{"formula": "tetragonal Rh2ZnMg", "sg": "No. 123", "xc": "HSE06", "minimum optical phonon frequency ω_min at the Γ point (imaginary modes negative) [cm⁻¹]": 140.8}
{"formula": "Al2Se3", "sg": "Cc", "xc": "PBEsol", "minimum optical phonon frequency ω_min at the Γ point (imaginary modes negative) [cm⁻¹]": 47.78, "ε∞ (isotropic average)": 6.336, "directionally averaged long-wavelength refractive index": 2.517}
{"formula": "Li2O", "sg": "Pnma", "case": "-1% uniaxial strain along [010]", "xc": "PBEsol", "minimum optical phonon frequency ω_min at the Γ point (imaginary modes negative) [cm⁻¹]": 159.5, "ε∞ (isotropic average)": 3.094, "directionally averaged long-wavelength refractive index": 1.759, "expt.": "unstrained Li2O (Fm-3m): electronic permittivity 2.68 (infrared reflectivity); unstrained Li2O (cubic, Fm-3m): refractive index 1.644 (at 589 nm, 298 K)"}
{"formula": "trigonal Sc3C2", "sg": "No. 164", "case": "at 5 GPa", "xc": "PBEsol", "minimum optical phonon frequency ω_min at the Γ point (imaginary modes negative) [cm⁻¹]": 140.9}
{"formula": "rock-salt GaN", "sg": "No. 225", "case": "+4.5% biaxial strain in the (110) plane", "xc": "HSE06", "minimum optical phonon frequency ω_min at the Γ point (imaginary modes negative) [cm⁻¹]": -158.6}
{"formula": "rhombohedral CdHg2Zn2Se5", "sg": "No. 160", "xc": "Stillinger-Weber (force field)", "minimum optical phonon frequency ω_min at the Γ point (imaginary modes negative) [cm⁻¹]": 30.65}
{"formula": "monoclinic SrCuInSe3", "sg": "No. 11", "xc": "r²SCAN", "minimum optical phonon frequency ω_min at the Γ point (imaginary modes negative) [cm⁻¹]": 45.37, "orientation-averaged phonon thermal conductivity at 300 K [W/m-K]": 1.308, "direction-averaged lattice contribution to the thermal conductivity at 300 K with every element isotopically pure [W/m-K]": 1.311}
{"formula": "Hf2Nb2Ga", "sg": "I4/mmm", "xc": "PET-OMat-S (machine-learned potential)", "minimum optical phonon frequency ω_min at the Γ point (imaginary modes negative) [cm⁻¹]": 79.75}
{"formula": "trigonal HgCd3S2Te2", "sg": "No. 156", "case": "on the lattice of HgZn3S2Te2", "xc": "PBEsol", "minimum optical phonon frequency ω_min at the Γ point (imaginary modes negative) [cm⁻¹]": -32.70}
{"formula": "orthorhombic AlB2PAs2", "sg": "No. 44", "case": "+3.6% uniaxial strain along [010], other dimensions held", "xc": "r²SCAN", "minimum optical phonon frequency ω_min at the Γ point (imaginary modes negative) [cm⁻¹]": 160.3}
{"formula": "tetragonal TiNb2Mn3", "sg": "No. 123", "case": "-0.5% uniaxial strain along [100]", "xc": "r²SCAN", "minimum optical phonon frequency ω_min at the Γ point (imaginary modes negative) [cm⁻¹]": 102.7}
{"formula": "orthorhombic InAl3P3As", "sg": "No. 25", "xc": "r²SCAN", "minimum optical phonon frequency ω_min at the Γ point (imaginary modes negative) [cm⁻¹]": 75.53, "orientation-averaged phonon thermal conductivity at 300 K [W/m-K]": 32.59, "direction-averaged lattice contribution to the thermal conductivity at 300 K with every element isotopically pure [W/m-K]": 32.66}